Calculated properties

| Formula | Space group | Functional | Average volume per atom [Å³/atom] | observed |
|---|---|---|---|---|
| orthorhombic KAs | P2₁2₁2₁, orthorhombic | GGA-PBEsol | 30.7 | volume 31.13 Å³/atom (293 K, diffraction) |